compound & space group & system & functional & result & expt. \\
\hline
Hf$_{3}$Si$_{2}$ & P4/mbm & zirconium at the hafnium position (6-fold site), 8.33% Zr substitution & r2SCAN meta-GGA & lattice constant a 6.996 Å; unit cell dimension c 3.669 Å; mean distance between the dopant and its 6 nearest neighbours 2.780 Å; per-atom volume change ΔV/V$_{0}$ 0.391 % & - \\
InBiSe$_{3}$ & - & freestanding sheet, biaxially strained in-plane by -0.8% & DFT (PBE) & lattice constant a 4.068 Å; vertical distance between the top and bottom atoms 6.769 Å & - \\
Al$_{2}$YGa$_{2}$N$_{5}$ & Cm & - & DFT (PBEsol) & lattice constant a 5.276 Å; unit cell dimension b 3.047 Å; unit cell dimension c 12.47 Å; mass density 5.896 g/cm3; nearest-neighbor distance averaged over all atoms 2.120 Å; mean bond length at the Y site for 6-fold coordination 2.299 Å & - \\
GeBi4Te7 & P-3m1 & Sb substituting for Te (site 2 of 4), 1 in 21 & rev-vdW-DF2 & lattice constant a 4.378 Å; unit cell dimension c 23.80 Å; mean distance between the dopant and its 6 nearest neighbours 3.185 Å; per-atom volume change ΔV/V$_{0}$ -0.831 % & - \\
ZnHgCdS$_{3}$ & P3m1 & antimony at the sulfur position (next to 1 Cd and 3 Zn), 16.7% Sb substitution & DFT (PBE) & lattice constant a 4.121 Å; unit cell dimension c 10.50 Å; mean distance between the dopant and its 4 nearest neighbours 2.740 Å; per-atom volume change ΔV/V$_{0}$ 5.750 % & - \\
Sb4Se3Te3 & P-1 & Bi substituting for Se (3-fold site), 1 in 9 & DFT (PBE) & lattice constant a 4.214 Å; unit cell dimension b 7.282 Å; unit cell dimension c 10.76 Å; mean distance between the dopant and its 3 nearest neighbours 3.041 Å; per-atom volume change ΔV/V$_{0}$ 0.258 % & - \\
WMoSSe3 & P3m1 & - & rev-vdW-DF2 & lattice constant a 3.269 Å; unit cell dimension c 12.87 Å & - \\
ordered Rb$_{0.5}$K$_{0.5}$AlF$_{4}$ & Cmmm & silicon at the aluminum position, site fraction 1/4 & DFT (PBEsol) & lattice constant a 7.298 Å; unit cell dimension b 7.300 Å; unit cell dimension c 6.304 Å; mean distance between the dopant and its 6 nearest neighbours 1.762 Å; per-atom volume change ΔV/V$_{0}$ 3.829 % & - \\
TaSi$_{4}$C$_{5}$ & P3m1 & - & DFT (PBEsol) & lattice constant a 3.134 Å; unit cell dimension c 13.06 Å & - \\
Pd5AlI2 & I4/mmm & - & PBE+D3(BJ) & lattice constant a 4.009 Å; unit cell dimension c 19.41 Å; mass density 8.653 g/cm3; nearest-neighbor distance averaged over all atoms 2.699 Å; average spacing between neighboring layers 9.706 Å & a = 4.034, c = 19.469 Å (tetragonal van der Waals layered, single crystal, 101 K, single-crystal X-ray diffraction), density 8.405 g/cm³ (single crystal, X-ray density, X-ray diffraction) \\
Ni$_{7}$Fe$_{3}$Mn$_{2}$ & Fmmm & silver at the nickel position (next to 4 Fe, 4 Mn and 4 Ni), 4.76% Ag substitution & r2SCAN meta-GGA & lattice constant a 5.232 Å; unit cell dimension b 6.835 Å; unit cell dimension c 15.71 Å; mean distance between the dopant and its 12 nearest neighbours 2.631 Å; per-atom volume change ΔV/V$_{0}$ 1.806 % & - \\
Al$_{4}$ZnCu & I422 & - & DFT (PBE) & lattice constant a 6.178 Å; unit cell dimension c 4.926 Å; mass density 4.184 g/cm3; nearest-neighbor distance averaged over all atoms 2.583 Å; closest atom–atom distance 2.463 Å & - \\